Simulation summary

trigonal Hf2S3Te (space group P3m1) by PBE+rVV10L (remark: doubtful: it includes the strain energy of another functional's geometry) -> energy of formation -1.23 eV per atom
trigonal Ga2NP (space group P-3m1), at 1.5 GPa by rVV10 -> density of states within about 0.2 eV of the Fermi level 0.257 states/eV per atom
monoclinic Cs2Ge2Cl3Br3 (space group Cm), at 0.5 GPa by PBE -> hole mass (harmonic mean over directions) 0.136 m_e
cubic K2AuMnF6 (space group Fm-3m), on the lattice of K2AgMnF6 by LAK -> net moment 0.40 μB per atom
trigonal Cu2InAlSe4 (space group P-3m1), +2.25% uniaxial strain along [11-20] by PBE -> calculated smallest direct gap 0.640 eV
monoclinic CaPbZrTiO6 (space group Pm), +3% biaxial strain in the (010) plane, other dimensions held by PBE (remark: doubtful) -> hole mass (harmonic mean over directions) 1.633 m_e
zinc-blende aluminum arsenide by LDA -> volume 22.4 Å³ per atom [observed: volume = 22.67 Å³/atom (diffraction)]
1T-tin diselenide by TASK -> mean electron mass 0.37 electron masses [observed: electron mass = 0.4 m_e (trigonal)]